We ran r2SCAN on CrTi2Ge2 (P4/mbm) and found that its a is 6.427 Å and its c-axis lattice parameter is 3.598 Å.
When substitutional Se on the Cd site (SeCd) in wurtz-stannite Ag$_{2}$CdSiS$_{4}$ (1 in 4) is calculated with r2SCAN, the a is 7.832 Å, the lattice parameter b is 6.866 Å, the c-axis lattice parameter is 6.684 Å, the ⟨d$_{NN}$⟩ (dopant site, 4-fold coordination) is 2.709 Å and the ΔV$_{atom}$/V$_{atom}$ is 0.952 %.
When substitutional Ru on the Rh site (RuRh) in Ta-Mn-Rh compound TaMn$_{4}$Rh (F-43m, No. 216) (1 in 4) is calculated with r2SCAN, the a is 6.632 Å, the ⟨d$_{NN}$⟩ (dopant site, 16-fold coordination) is 2.780 Å and the ΔV$_{atom}$/V$_{atom}$ is -0.120 %.
We ran r2SCAN on Hg4BeSTe4 (Cm) (remark: doubtful: the k-mesh, or the interpolation on it, may be too coarse) and found that its a is 7.635 Å and its c-axis lattice parameter is 18.43 Å.
We ran r2SCAN on substitutional Cd on the Al site (CdAl) in ZnAlAsS (R3m, No. 160) (1 in 16) and found that its a is 3.934 Å, its c-axis lattice parameter is 19.18 Å, its ⟨d$_{NN}$⟩ (dopant site, 4-fold coordination) is 2.557 Å and its ΔV$_{atom}$/V$_{atom}$ is 0.703 %.
When Ba$_{2}$TiSnO$_{6}$ (barium titanium tin oxide) (Pmm2, No. 25) is calculated with HSE06, the a is 4.051 Å, the lattice parameter b is 8.054 Å and the c-axis lattice parameter is 4.122 Å.
We ran r2SCAN on Cl substituting for S in Cu2ZnAsS4 (I-42m) (1 in 16) and found that its a is 5.347 Å, its c-axis lattice parameter is 10.87 Å, its ⟨d$_{NN}$⟩ (dopant site, 4-fold coordination) is 2.579 Å and its ΔV$_{atom}$/V$_{atom}$ is 0.396 %.
Experiment gives CaIrO3 (Cmcm) a = 3.136, b = 9.882, c = 7.299 Å (205 K, diffraction, on the paper's own axes). We ran PBEsol on post-perovskite CaIrO$_{3}$ and found that its a is 3.173 Å, its lattice parameter b is 9.676 Å, its c-axis lattice parameter is 7.248 Å, its mass density is 8.365 g/cm³, its average nearest-neighbor distance ⟨d$_{NN}$⟩ is 2.061 Å and its shortest nearest-neighbor distance is 1.961 Å.
When CaZnO2 (P3121) is calculated with HSE06, the a is 5.474 Å, the c-axis lattice parameter is 6.406 Å, the mass density is 4.119 g/cm³, the average nearest-neighbor distance ⟨d$_{NN}$⟩ is 2.018 Å and the shortest nearest-neighbor distance is 1.928 Å.
When substitutional Al on the Si site (AlSi) in a sheet of SiTe (1 in 18) is calculated with r2SCAN, the a is 3.850 Å, the lattice parameter b is 4.081 Å, the thickness between the outermost atoms is 4.688 Å, the ⟨d$_{NN}$⟩ (dopant site, 4-fold coordination) is 2.543 Å and the relative change in area per atom is 0.150 %.
We ran PBEsol on Ti$_{3}$InN (titanium indium nitride) (R-3m, No. 166) and found that its a is 5.887 Å and its c-axis lattice parameter is 7.141 Å.
When Pd substituting for Ta in wolframite InTaO4 (P2/c) (1 in 4) is calculated with HSE06, the a is 4.808 Å, the lattice parameter b is 5.763 Å, the c-axis lattice parameter is 5.190 Å, the ⟨d$_{NN}$⟩ (dopant site, 6-fold coordination) is 1.968 Å and the ΔV$_{atom}$/V$_{atom}$ is -0.698 %.
When substitutional Nb on the W site (NbW) in a sheet of ordered W$_{0.5}$Mo$_{0.5}$Te$_{2}$ (1 in 6) is calculated with r2SCAN, the a is 3.571 Å, the lattice parameter b is 6.184 Å, the thickness between the outermost atoms is 3.647 Å, the ⟨d$_{NN}$⟩ (dopant site, 6-fold coordination) is 2.778 Å and the relative change in area per atom is 0.463 %.
When BaAu2GaAl (P4/nmm) is calculated with r2SCAN, the a is 4.667 Å, the c-axis lattice parameter is 10.45 Å, the mass density is 9.157 g/cm³, the average nearest-neighbor distance ⟨d$_{NN}$⟩ is 2.811 Å and the shortest nearest-neighbor distance is 2.628 Å.
We ran r2SCAN on substitutional Se on the Si site (SeSi) in FeSi-type RuSi (1 in 16) and found that its a is 4.728 Å, its ⟨d$_{NN}$⟩ (dopant site, 13-fold coordination) is 2.780 Å and its ΔV$_{atom}$/V$_{atom}$ is 1.467 %.
We ran r2SCAN on CdHg5STe5 (Cm) and found that its a is 15.17 Å, its lattice parameter b is 4.570 Å and its c-axis lattice parameter is 12.89 Å.
We ran r²SCAN+D3(BJ) on Bi substituting for Se (site 2 of 2) in Sn2S3Se (P3m1) (16.7% Bi) and found that its a is 3.695 Å, its c-axis lattice parameter is 24.57 Å, its ⟨d$_{NN}$⟩ (dopant site, 3-fold coordination) is 2.928 Å and its ΔV$_{atom}$/V$_{atom}$ is 1.653 %.
We ran r2SCAN on substitutional Mn on the Ni site (MnNi) in Zr-Ni-Al compound Zr$_{2}$NiAl$_{8}$ (P4/mmm, No. 123) (1 in 4) and found that its a is 4.104 Å, its c-axis lattice parameter is 10.77 Å, its ⟨d$_{NN}$⟩ (dopant site, 8-fold coordination) is 2.408 Å and its ΔV$_{atom}$/V$_{atom}$ is 0.294 %.
When substitutional Mo on the Nb site (MoNb) in Ti-Ta-Nb compound TiTa$_{6}$Nb$_{2}$ (P-3m1, No. 164) (1 in 8) is calculated with r2SCAN, the a is 4.640 Å, the c-axis lattice parameter is 8.609 Å, the ⟨d$_{NN}$⟩ (dopant site, 8-fold coordination) is 2.810 Å and the ΔV$_{atom}$/V$_{atom}$ is -0.444 %.
We ran r2SCAN on substitutional N on the O site (NO) (next to 2 Sc and 1 Ta) in Sc$_{2}$TaNbO$_{8}$ (scandium tantalum niobium oxide) (Immm, No. 71) (4.17% N) and found that its a is 6.263 Å, its lattice parameter b is 6.706 Å, its c-axis lattice parameter is 6.860 Å and its ΔV$_{atom}$/V$_{atom}$ is 0.589 %.
We ran r2SCAN on Au substituting for Ti in Ti2ZnN (P63/mmc) (6.25% Au) and found that its a is 3.002 Å, its c-axis lattice parameter is 13.53 Å, its ⟨d$_{NN}$⟩ (dopant site, 3-fold coordination) is 2.517 Å and its ΔV$_{atom}$/V$_{atom}$ is 1.420 %.
When In$_{2}$GaAlSb$_{4}$ (indium gallium aluminum antimonide) (P-4m2, No. 115) is calculated with r2SCAN, the a is 4.499 Å and the c-axis lattice parameter is 12.69 Å.
We ran r2SCAN on substitutional Pb on the Nb site (PbNb) (5-fold site) in BaNb$_{4}$O$_{6}$ (barium niobium oxide) (P4/mmm, No. 123) (25% Pb) and found that its a is 4.311 Å, its c-axis lattice parameter is 8.356 Å, its ⟨d$_{NN}$⟩ (dopant site, 5-fold coordination) is 2.168 Å and its ΔV$_{atom}$/V$_{atom}$ is 7.547 %.
When Co substituting for Zn in chalcopyrite ZnSiAs2 (I-42d) (1 in 8) is calculated with r2SCAN, the a is 5.601 Å, the c-axis lattice parameter is 10.90 Å, the ⟨d$_{NN}$⟩ (dopant site, 4-fold coordination) is 2.392 Å and the ΔV$_{atom}$/V$_{atom}$ is -0.486 %.
Experimentally, B (R-3m) has a = 4.908, c = 12.567 Å (α-rhombohedral, hexagonal cell). We ran r2SCAN on α-B and found that its a is 4.900 Å and its c-axis lattice parameter is 12.52 Å.
We ran r2SCAN on substitutional Mg on the Ag site (MgAg) in Ca$_{2}$Pd$_{3}$AgAs$_{4}$ (calcium palladium silver arsenide) (P-4m2, No. 115) (1 in 4) and found that its a is 4.326 Å, its c-axis lattice parameter is 10.48 Å, its ⟨d$_{NN}$⟩ (dopant site, 4-fold coordination) is 2.637 Å and its ΔV$_{atom}$/V$_{atom}$ is 0.145 %.
We ran HSE06 on chalcopyrite ZnSnN2 (I-42d) and found that its a is 4.749 Å, its c-axis lattice parameter is 9.558 Å, its mass density is 6.536 g/cm³, its average nearest-neighbor distance ⟨d$_{NN}$⟩ is 2.060 Å and its shortest nearest-neighbor distance is 2.059 Å.
We ran r2SCAN on substitutional Co on the Cu site (CoCu) in CaCuO$_{2}$ (calcium copper oxide) (P4/mmm, No. 123) (1 in 8) and found that its a is 3.843 Å, its c-axis lattice parameter is 3.159 Å, its ⟨d$_{NN}$⟩ (dopant site, 4-fold coordination) is 1.883 Å and its ΔV$_{atom}$/V$_{atom}$ is 0.382 %.
When substitutional In on the Si site (InSi) in SiS$_{2}$ (P2$_{1}$/c, No. 14) (6.25% In) is calculated with r²SCAN+D3(BJ), the a is 6.249 Å, the lattice parameter b is 7.779 Å, the c-axis lattice parameter is 5.889 Å, the ⟨d$_{NN}$⟩ (dopant site, 4-fold coordination) is 2.457 Å and the ΔV$_{atom}$/V$_{atom}$ is 1.215 %.
When substitutional Ti on the Zr site (TiZr) (next to 6 Al, 7 Au and 1 Ni) in Zr-Ni-Au-Al compound Zr$_{2}$NiAu$_{3}$Al$_{2}$ (P3m1, No. 156) (12.5% Ti) is calculated with r2SCAN, the a is 4.341 Å, the c-axis lattice parameter is 8.489 Å, the ⟨d$_{NN}$⟩ (dopant site, 14-fold coordination) is 3.068 Å and the ΔV$_{atom}$/V$_{atom}$ is -0.880 %.
When YRuPO (P4/nmm, No. 129) is calculated with r2SCAN, the a is 3.964 Å and the c-axis lattice parameter is 7.933 Å.
When Li substituting for Ni in wolframite-type NiMoO4 (P2/c) (25% Li) is calculated with r2SCAN (remark: not the ground state), the a is 4.558 Å, the lattice parameter b is 5.654 Å, the c-axis lattice parameter is 4.839 Å, the ⟨d$_{NN}$⟩ (dopant site, 6-fold coordination) is 2.103 Å and the ΔV$_{atom}$/V$_{atom}$ is -0.904 %.